First-principles data

Experiment gives Al (Fm-3m) a volume of 16.41 Å³/atom (diffraction). According to r2SCAN, hexagonal aluminum (Al) (P63/mmc) has a cell volume per atom of 15.9 Å³ per atom.
According to HSEsol, triclinic S3O8 (P1) has a magnetic moment of 0.00 μB/atom.
At the HSE06 level, tetragonal AlMg4SbTe4 (I-4) shows a computed smallest direct gap of 2.55 eV and a computed E_gap with SO coupling of 2.34 eV.
According to r2SCAN, a Va_Ta[0] center in tetragonal Ni11Ta49Si12 (P422) has a net magnetic moment of the vacancy supercell relative to the pristine supercell of 0.00 μB.
At the r2SCAN level, a He_i center in monoclinic Ti2Hf2N3 (C2/m) shows a Δμ_tot of the cell upon incorporation of a single He atom of 0.00 μB.
At the r2SCAN level, orthorhombic magnesium selenide (MgSe) (Cmcm) shows a magnetic moment of 0.00 μB/atom.
At the r2SCANh level, PbGe8Si7S32 (P-4) shows a cell volume per atom of 23.7 Å³ per atom.
At the HSE06 level, In3AlSeS5 (P31) shows a magnetic moment of 0.00 μB/atom.
According to r2SCAN, MoPd2 (P63/mmc) has a ρ_calc of 11.36 g/cm3, an energy above the convex hull of competing phases of 58 meV atom⁻¹, an E_coh per atom of 4.63 eV/atom and a total density of states (TDOS) at E_F of 1.02 per eV per atom.
According to r2SCAN, monoclinic Al4Sc2Be2O11 (C2/c) has a computed E_gap of 4.82 eV.
At the r2SCAN level, monoclinic GaPt2Ir2K2As3 (C2) shows a ρ_calc of 8.69 g/cm3, an energy above the convex hull of competing phases of 113 meV atom⁻¹, an E_coh per atom of 4.36 eV/atom and a total density of states (TDOS) at E_F of 0.28 per eV per atom.
According to r2SCAN, Ta5C3N (Cm) has a K_0 of 305 GPa.
According to r2SCAN+rVV10, orthorhombic Ga4La3Ba (Pmmn) has a rigidity modulus of 17 GPa and a Young's modulus of 43 GPa.
At the r2SCAN+rVV10 level, monoclinic Zn2CdCl5 (C2/m) shows a computed smallest direct gap of 3.11 eV.
According to r2SCAN, Hf2TaMoC4 (R-3m) has an enthalpy of formation of -0.73 eV/atom.
At the r2SCAN level, a (110)-oriented tetragonal In2Ca3N3 surface (I4/mmm) shows an E_surf of 0.54 J/m2.